DFT results

* NbSi<sub>3</sub>C<sub>2</sub>Ge<sub>2</sub> (P3m1), under 15 GPa pressure: PET-OMat-S (machine-learned potential) volume 13.2 Å³ per atom
* NiPt<sub>3</sub>Si<sub>4</sub> (I4mm): PBEsol density of states within about 0.2 eV of the Fermi level 0.180 states/eV per atom
* MoCo<sub>2</sub>B<sub>4</sub> (Immm), (010)-plane biaxial strain: +3%: PBE density of states within about 0.2 eV of the Fermi level 0.282 states/eV per atom
* HfSSe (C2/m): HSE06 calculated smallest direct gap 1.128 eV
* erlichmanite (OsS<sub>2</sub>): PBEsol density 9.577 g/cm³, mean distance to the nearest neighbour 2.280 Å, lattice constant a 5.608 Å, mean distance from the Os site to its 6 nearest neighbours 2.342 Å [measured: density 9.47 g/cm³ (cubic), a = 5.63 Å (C2 (pyrite type), diffraction)]
* Sr<sub>3</sub>AsBi (Pm-3m), under 1.5 GPa pressure: r2SCAN lattice constant a 5.766 Å, density 4.737 g/cm³, mean distance to the nearest neighbour 3.122 Å, shortest distance from Sr to its first shell of neighbours 2.883 Å, longest distance from Sr to its first shell of neighbours 2.883 Å, change in volume -4.339 %
* Cu3Au-type HfRh<sub>3</sub>, under 10 GPa pressure: rSCAN volume 14.4 Å³ per atom [measured: HfRh3 (Pm-3m) at ambient pressure: volume 14.96 Å³/atom (diffraction)]
* Ta<sub>6</sub>NbC<sub>7</sub> (R-3m): PBEsol lattice constant a 3.143 Å, lattice constant c 53.88 Å, density 13.65 g/cm³, mean distance to the nearest neighbour 2.220 Å, shortest distance from Nb to its first shell of neighbours 2.230 Å, longest distance from Nb to its first shell of neighbours 2.230 Å
* β-NbNO, uniaxial [001] strain of -3%: PET-MAD-S 1.6 (machine-learned potential) volume 10.6 Å³ per atom [measured: unstrained NbNO (P21/c): volume 10.65 Å³/atom (diffraction)]
* Mg<sub>4</sub>GeSiO<sub>8</sub> (P3m1), uniaxial [0001] strain of -1.6%: PET-MAD-S 1.6 (machine-learned potential) energy relative to the unstrained cell 2.665 meV/atom, uniaxial stress, positive in tension -4.947 GPa
* Zr3O (R-3c), +1.5% uniaxial strain along [0001]: PBE (remark: doubtful) density of states within about 0.2 eV of the Fermi level 0.442 states/eV per atom
* Fe3Co5 (Pm): MACE-MPA-0 (machine-learned potential) (remark: doubtful) shear modulus (Hill average) 65.75 GPa, Young's modulus (Hill average) 177.8 GPa, Poisson's ratio (Hill average) 0.352, longitudinal speed of sound in a polycrystal 5.870 km/s, transverse speed of sound in a polycrystal 2.806 km/s, elastic Debye temperature 416.4 K